Calculated properties

Formula  Space group  Functional  Remark  Result  experimental value
A15 Nb3Sn  Pm-3n  r²SCAN  -  binding energy per atom relative to free atoms 5.87 eV atom⁻¹  -
2H-SnS2  -  revPBE  it relaxed far from the starting structure; without LO-TO splitting  highest-frequency Γ mode without LO–TO splitting 333 cm^-1  highest zone-centre phonon 339 cm⁻¹ (single crystal, room-temperature far-infrared reflectivity)
orthorhombic perovskite ScTbO3  -  rev-vdW-DF2  -  ΔEf -3.75 eV atom⁻¹  -
TeCl4  C2/c, monoclinic  PBE0  it relaxed far from the starting structure  mean atomic volume 39.4 Å^3/atom  volume 29.59 Å³/atom (173 K, diffraction)